Computed values

[r²SCAN] VW in Fd-3m, no. 227, biaxially strained by -0.75% in the (111) plane (remark: without LO-TO splitting): highest-frequency Γ mode without LO–TO splitting = 300 1/cm
[HSE06] Cd3Sn3S2Se4 in P-3m1, no. 164 (remark: doubtful: it includes the strain energy of another functional's geometry): E_f = -0.48 eV/atom
[GGA-PBEsol] Mg2TeF2 in I4/mmm, no. 139: softest optical mode frequency at q = 0 (negative if unstable) = 83.17 1/cm
[r²SCAN] Si2CSn in Fmm2: maximum distance from Si to its first-shell neighbors = 1.918 Å
[GGA-PBEsol] LiClF6 in R-3 (remark: doubtful): softest optical mode frequency at q = 0 (negative if unstable) = -109.2 1/cm
[N12-SX] Ba2CdWO6 in I4/m: calculated band gap Eg = 4.83 eV
[GGA-PBEsol] LaHfNbO6 in P-31c, no. 163, biaxially strained by -1% in the (0001) plane: E_strained − E_unstrained = 2.580 meV per atom, mean in-plane stress σ∥ (positive = tensile) = -2.953 GPa
[optB86b-vdW] Cr3Si-type Nb3Sb: average volume per atom = 18.3 Å3/atom [experiment: volume = 18.19 Å³/atom (diffraction)]
[HSE06] MgAg2SnS4 in P-42m: average volume per atom = 24.1 Å3/atom
[HSE06] A15 Ta3Sn, biaxially strained by -3.6% in the (001) plane: calculated band gap Eg = 0.00 eV [experiment: unstrained Ta3Sn (A15, Pm-3n): band gap = 0 eV (a metal, no gap)]
[r²SCAN+D3(BJ)] CuSiO3 in Pmma, +1% biaxial strain in the (001) plane (remark: not the ground state; doubtful): softest optical mode frequency at q = 0 (negative if unstable) = 43.74 1/cm
[LDA] HgZnSe2 in Pna21, no. 33: average volume per atom = 24.7 Å3/atom
[GGA-PBEsol] Ca4PBiBrCl in P2/m (remark: doubtful): average high-frequency dielectric constant = 7.029, direction-averaged n(0) = 2.651
[rSCAN] NbCu3 in P4/mmm, no. 123: calculated band gap Eg = 0.00 eV
[r²SCAN] WAg2Ni in P4/mmm, no. 123: ρ = 12.43 g/cm^3, average nearest-neighbor distance = 2.573 Å, lattice parameter a = 3.639 Å, c-axis lattice parameter = 4.622 Å, mean distance d_avg of the 12 nearest atoms from the Ag site = 2.819 Å
[MACE-MPA-0 (machine-learned potential)] TiPd5Si4 in P4/mmm: softest optical mode frequency at q = 0 (negative if unstable) = 34.44 1/cm
[SevenNet-0 (machine-learned potential)] Zr2CdC in P63/mmc, no. 194: Hill-averaged shear modulus GH = 37.80 GPa, E_Hill = 102.2 GPa, second-order elastic constant C11 = 169.2 GPa, second-order elastic constant C12 = 81.28 GPa, second-order elastic constant C13 = 91.16 GPa, second-order elastic constant C33 = 165.5 GPa
[r²SCAN+D3(BJ)-ATM] NaHCl2 in Pnnm, no. 58: maximum zone-centre phonon frequency ω_max of the modelled cell = 1029 1/cm
[HSE06] ZrRhAs in F-43m, no. 216: calculated band gap Eg = 1.74 eV
[rVV10] YZnNS in R-3m: harmonic average of the effective mass of holes over crystal directions = 1.440 m₀, Hill-averaged shear modulus GH = 12.01 GPa, E_Hill = 33.29 GPa, second-order elastic constant C11 = 98.62 GPa, second-order elastic constant C12 = 58.45 GPa
[PET-OMat-S (machine-learned potential)] CaGe2Te3 in Immm, no. 71: softest optical mode frequency at q = 0 (negative if unstable) = -93.25 1/cm
[SevenNet-0 (machine-learned potential)] A15 V3Ge, ε = +2.4% along [110], all other strain components zero: E_strained − E_unstrained = 5.630 meV per atom, stress along the uniaxial loading direction (positive for tension) = 5.451 GPa
[r²SCAN] TiPdGe in P-62m, -1% uniaxial strain along [11-20]: c-axis lattice parameter = 3.738 Å, ρ = 8.103 g/cm^3, average nearest-neighbor distance = 2.553 Å, shortest Ge–neighbor distance in the first coordination shell = 2.465 Å, maximum distance from Ge to its first-shell neighbors = 2.727 Å, average lateral strain = 0.364 % [experiment: unstrained TiPdGe (P-62m): a = 6.603, c = 3.7 Å (X-ray diffraction)]
[PET-OMAD-S (machine-learned potential)] VAgZn2 in P4/mmm: average volume per atom = 14.1 Å3/atom
[PET-OMAD-S (machine-learned potential)] Li2O in P42/mnm, +3% biaxial strain in the (001) plane: E_strained − E_unstrained = 6.682 meV per atom, mean in-plane stress σ∥ (positive = tensile) = 3.647 GPa
[r²SCAN] α-VIr in Cmmm: average volume per atom = 13.6 Å3/atom [experiment: volume = 13.67 Å³/atom (diffraction)]
[r²SCAN] TiSi2C3 in P3m1, no. 156, -2% strain applied along the [0001] axis: E_strained − E_unstrained = 5.966 meV per atom, stress along the uniaxial loading direction (positive for tension) = -8.422 GPa
[GGA-PBEsol] Li2Mg2InGaO6 in C2: ε(0) = 16.0
[GGA-PBEsol] ScNaSSe in R3m, no. 160 (remark: doubtful: the cell is unstable against strain in DFT): second-order elastic constant C11 = 87.49 GPa, second-order elastic constant C12 = 29.76 GPa, second-order elastic constant C13 = 24.21 GPa, second-order elastic constant C33 = 104.1 GPa, second-order elastic constant C44 = -8.61 GPa
[MACE-MPA-0 (machine-learned potential)] Cs2Na2MgZnO4 in C2, no. 5: Hill-averaged shear modulus GH = 19.85 GPa, E_Hill = 51.64 GPa, maximum zone-centre phonon frequency ω_max of the modelled cell = 490.0 1/cm, energy relative to the composition-weighted average of CsNaZnO2 and CsNaMgO2 in their C2/c forms = -1.225 meV per atom, νH = 0.301, polycrystalline longitudinal sound velocity = 3.968 km s⁻¹
[r²SCAN] zinc hexafluorostannate in R-3, no. 148 (remark: without LO-TO splitting): highest-frequency Γ mode without LO–TO splitting = 617 1/cm
[MACE-MPA-0 (machine-learned potential)] K2NaP in F-43m (remark: without LO-TO splitting): highest-frequency Γ mode without LO–TO splitting = 181 1/cm